Calculated properties

* monoclinic CuGaSeTe in Cc, ε_biax = -1% in the (100) plane: PBE cell volume per atom 25 A^3/atom
* Cs2Se3 in Cmc21: LDA cell volume per atom 33 A^3/atom; vs measured: volume = 37.86 Å³/atom (diffraction)
* orthorhombic GeSi₂C₂Sn in Imm2, under an applied pressure of 3 GPa: r²SCAN cell volume per atom 15 A^3/atom
* rhombohedral MgZnO₂ in R-3m, -0.8% axial strain in the [1-100] direction: PBEsol cell volume per atom 10 A^3/atom
* Cr3AuGe6 in C2/m: PBE cell volume per atom 17 A^3/atom
* cubic TaVCo₄ in F-43m, -1.2% axial strain in the [001] direction: PBEsol cell volume per atom 12 A^3/atom
* monoclinic GaAlO₃ in Cm, ε_biax = +0.5% in the (001) plane: PBE cell volume per atom 10 A^3/atom
* monoclinic MgTiO₃ in C2/c: rigid-ion Morse (force field) cell volume per atom 12 A^3/atom; vs measured: MgTiO3 (R-3): volume = 10.25 Å³/atom (diffraction)
* monoclinic Zn₃S₂Se in Cm: PBE cell volume per atom 21 A^3/atom
* GaSb-I: r²SCAN cell volume per atom 29 A^3/atom
* tetragonal NaAgPdH₄ in I-4m2: PBE cell volume per atom 12 A^3/atom
* Al3PAsSb in P3m1: SevenNet-l3i5 (machine-learned potential) cell volume per atom 25 A^3/atom